Simulation summary

1. AgGaTe2 (I-42d): r²SCAN+rVV10 atomic volume 30.2 A^3/atom [measured: volume 29.51 Å³/atom (diffraction)]